Calculated properties

| Crystal | Space group | System | experiment | Functional | V/N [Å3/atom] |
|---|---|---|---|---|---|
| Co7Mo3W3 | R3m | - | - | DFT-PBEsol | 12.3 |
| Fe2CoNi | Pmma | - | - | MEAM (force field) | 11.5 |
| ordered Ga0.2Al0.8As | Cm | uniaxial [001] strain of -3% | - | DFT-PBEsol | 22.6 |
| MoHfLi2O6 | C2 | - | - | DFT-PBE | 12.6 |
| ordered CoCl1.5I1.5 | Amm2 | - | - | rev-vdW-DF2 | 26.7 |
| MnMg2S3 | I-4m2 | - | - | MACE-MPA-0 (machine-learned potential) | 22.8 |
| NbP | I41md | - | - | DFT (r2SCAN) | 15.9 |
| rocksalt FeO | - | (111) in-plane biaxial strain of +2.4% | unstrained FeO (Fm-3m): volume 10.12 Å³/atom (298 K, diffraction) | DFT (LDA) | 9.3 |
| MoReO6 | P4/mmm | at a pressure of 7.5 GPa | - | PET-MAD-S 1.6 (machine-learned potential) | 13.0 |
| GaTi2C MAX phase | P63/mmc | - | - | PET-OMAD-S (machine-learned potential) | 13.3 |
| CrSb | F-43m | at a pressure of 10 GPa | CrSb (P63/mmc) at ambient pressure: volume 19.88 Å³/atom (diffraction) | DFT-PBEsol | 24.0 |
| ordered W0.5Mo0.5O3 | P4mm | - | - | DFT (r2SCAN) | 14.0 |
| NbWCN | Pmma | -1.5% biaxial strain in the (001) plane | - | PET-OMAD-S (machine-learned potential) | 10.2 |
| LiBa2LaTi4O12 | I4/mmm | - | - | DFT (LDA) | 11.7 |
| GeSSe | C2 | ordered, space group I212121 | - | DFT-PBEsol | 25.2 |
| ordered Hf0.25Zr0.75Se2 | P-3m1 | (0001) in-plane biaxial strain of -0.8% | - | PET-OMat-S+D3(BJ) (machine-learned potential) | 24.1 |